Calculated properties

Formula & Space group & Method & Volume [Å³/atom] & experiment \\
\hline
CdTeMoO6 & P-421m & rVV10 & 14.4 & volume = 14.05 Å³/atom (diffraction) \\